First-principles data

1. Al2 Hf1 Mg1 O6 in R32: MACE-MPA-0 (machine-learned potential) mean atomic volume 9.6 Å³ per atom
2. Br3 Cs2 I3 Se1 in R3m: SevenNet-l3i5 (machine-learned potential) K_0 7 GPa
3. Si3 Ti2 Zr3 in P6₃/mcm: GGA-PBEsol N(E) within ~0.4 eV of E_F 0.587 states/eV per atom
4. inverse Heusler Mn₂CoSi in F4̄3m: PET-OMat-S (machine-learned potential) mean atomic volume 11.1 Å³ per atom
5. cubic CaZrO₃ in Pm3̄m, at 6 GPa: PBE0@PBE calculated lowest direct bandgap 6.370 eV
6. PbZrO3 in Amm2: GGA-PBE length of lattice vector a 4.163 Å, b-axis lattice constant 5.924 Å, unit-cell parameter c 6.082 Å, mass per unit volume 7.669 g/cm^3, average distance from each atom to its closest neighbor 2.110 Å [measured: a = 4.134, b = 5.89, c = 5.897 Å (diffraction, on the paper's own axes); PbZrO3 (Pbam): density 8.3 g/cm³]
7. TiGeSi2O8 in Immm, -1% biaxial strain in the (100) plane: GGA-PBEsol directionally averaged hole effective mass (harmonic mean) 1.411 m₀, strain energy 2.530 meV/atom, mean biaxial stress (tension positive) -4.520 GPa
8. Ge1 O6 Si2 in C222, +1.5% uniaxial strain along [010], other dimensions held: GGA-PBE strain energy 1.336 meV/atom, tension-positive uniaxial stress 2.142 GPa
9. Fe2 Ni1 in Fd3̄m: r²SCAN N(E) within ~0.2 eV of E_F 0.725 states/eV per atom, spin polarization P close to the Fermi level -18.73 %, highest spin moment of any atom 2.479 μB
10. Mo2 S3 Se5 W2 in P3m1, +1.6% biaxial strain in the (0001) plane: LDA calculated lowest direct bandgap 0.800 eV
11. O2 Sn1 Zn1 in P3m1: GGA-PBE mass per unit volume 5.449 g/cm^3, average distance from each atom to its closest neighbor 2.095 Å, length of lattice vector a 3.380 Å, unit-cell parameter c 13.31 Å, mean distance d_avg of the 4 nearest atoms from the Sn site 2.453 Å
12. Ba1 Ca1 O6 Ti2 in Fm3̄m: GGA-PBE arithmetic mean of the Voigt and Reuss shear moduli 106.1 GPa, Hill-averaged Young's modulus 263.0 GPa, elastic modulus C11 301.6 GPa, elastic modulus C12 101.6 GPa, elastic modulus C44 110.4 GPa